First-principles data

Compound	Space group	Case	Theory	Remark	Top optical phonon [cm-1]	experimental value
Ni3NCl3	Pm-3m	-	PET-OMat-S (machine-learned potential)	without LO-TO splitting	316	-
BaSrNb2O6	P4/mmm, #123	-	SevenNet-l3i5 (machine-learned potential)	without LO-TO splitting	554	-
ZrSiTe	P4/nmm, #129	-	rev-vdW-DF2	without LO-TO splitting	328	-
CdI2-type NiO2	-	(0001) plane strained biaxially by -0.75%	PBE+D3(BJ)	without LO-TO splitting	639	-
C15 ThRu2	-	(001) plane strained biaxially by -1%	CHGNet 0.3.0 (machine-learned potential)	without LO-TO splitting	40	-
HfAl2	Fd-3m, #227	-	PBE	without LO-TO splitting	486	-
Li2CaSrH6	P4/mmm, #123	-	PBEsol	without LO-TO splitting	1339	-
hcp Ni	P6_3/mmc, #194	-	PW91	without LO-TO splitting	305	-
Sn5Si3	P-43m	-	LDA	without LO-TO splitting	342	-
Sc2Os2O7	Fd-3m, #227	-	SevenNet-0 (machine-learned potential)	without LO-TO splitting	680	-
Ca2NCl	R-3m, #166	-	PBEsol	without LO-TO splitting	431	-
Li2BiPO6	R3, #146	-	MACE-MPA-0 (machine-learned potential)	without LO-TO splitting	657	-
Cs3Na2Br5	I4/mmm, #139	-	PET-MAD-S 1.6 (machine-learned potential)	without LO-TO splitting	159	-
Ba2LaAsO6	Fm-3m	-	SevenNet-0 (machine-learned potential)	without LO-TO splitting	696	-
MgYLuGe2	Cmmm	-	SevenNet-l3i5 (machine-learned potential)	without LO-TO splitting	225	-
HgTe	F-43m, #216	in the CdTe lattice	PET-OMat-S (machine-learned potential)	without LO-TO splitting	104	HgTe (zinc blende, F-43m): highest zone-centre phonon = 116 cm⁻¹ (film, 1.5 K, resonant Raman scattering)
Ca2SnPbO6	P4/mmm	-	MACE-MPA-0 (machine-learned potential)	without LO-TO splitting	724	-
InGaSeTe	R3m, #160	-	PBEsol+D3(BJ)	without LO-TO splitting	261	-
Pb2HfZrS6	Pmm2, #25	-	PET-OMat-S (machine-learned potential)	without LO-TO splitting	380	-
CdCl2	R-3m, #166	-	LDA	without LO-TO splitting	238	-
CuCoPtNi	Pmmm, #47	-	EAM (force field)	without LO-TO splitting	282	-
Li2NbBiO6	R-3	+2.25% biaxial strain in the (0001) plane	PBE	without LO-TO splitting	705	-
WP	P-6m2, #187	in the NbP lattice	PW91	without LO-TO splitting	339	-
Ge2SiC	Pmm2	-1% uniaxial strain along [010]	PET-MAD-S 1.6 (machine-learned potential)	doubtful: it relaxed to a cell whose proportions differ from the given one's by over 8%; without LO-TO splitting	646	-
K2AlBZrO6	R3m	-	PBE	without LO-TO splitting	1091	-
Ge9Si	I-4m2, #119	+2.4% shear deformation between [001] and [100]	Tersoff (force field)	without LO-TO splitting	434	-
LiIn5Se8	F-43m	-	PET-OMAD-S (machine-learned potential)	without LO-TO splitting	265	-
ScTlS2	P63/mmc	-	PBE	without LO-TO splitting	348	-
rutile SnO2	P42/mnm	+1.5% biaxial strain in the (110) plane, other dimensions held	rigid-ion Morse (force field)	without LO-TO splitting	823	unstrained SnO2 (rutile, P42/mnm): highest zone-centre phonon = 776 cm⁻¹ (B2g Raman)
CdZnGa4O8	F-43m, #216	-	MACE-MPA-0+D3(BJ) (machine-learned potential)	without LO-TO splitting	719	-
Sn2Ge5C	R3m, #160	-	LDA	without LO-TO splitting	605	-
CdCu3O4	P3m1, #156	-	PET-OMat-S (machine-learned potential)	without LO-TO splitting	484	-